DFT results

Compound & Symmetry & System & Theory & Remark & Result & experiment \\
\hline
ordered GaP$_{0.25}$As$_{0.75}$ & Pmm2, #25 & - & r²SCAN & - & theoretical minimum vertical band gap 1.260 eV & GaP0.25As0.75 (alloy, F-43m): band gap = 1.72 eV (film, photoluminescence) \\
Ga$_4$PAs$_2$Sb & P-4m2, #115 & - & DFT-LDA & - & volume 22.9 Å^3/atom & - \\
HfZrSe$_3$Te & P3m1, #156 & ε$_{biax}$ = +1% in the (0001) plane & rVV10 & without LO-TO splitting & highest phonon wavenumber at q = 0 (without LO–TO splitting) 232 cm⁻¹ & - \\
In$_5$As$_3$SO$_2$ & Pmm2, #25 & -0.8% uniaxial strain parallel to [100] & GGA-PBEsol & - & E(ε) − E(0) 0.381 meV/atom; stress along the uniaxial loading direction (positive for tension) -0.586 GPa & - \\
RbInO$_2$ & R-3m, #166 & - & r2SCAN+D4 & - & lowest zone-centre optic mode frequency (negative when imaginary) 81.35 cm⁻¹; average ε$_∞$ 3.748; directionally averaged long-wavelength refractive index 1.936; double refraction (n$_e$ − n$_o$) -0.130 & - \\
HfZr$_2$ & P6/mmm, #191 & ε$_{biax}$ = -1% in the (0001) plane & SevenNet-l3i5 (machine-learned potential) & - & volume 22.3 Å^3/atom & - \\
Ta2TiGeSi5 & C2 & - & r²SCAN & - & volume 14.5 Å^3/atom & - \\
Mg$_5$CdS$_2$Se$_4$ & P1, #1 & - & HISS+SOC & - & electron band mass 0.23 m₀ & - \\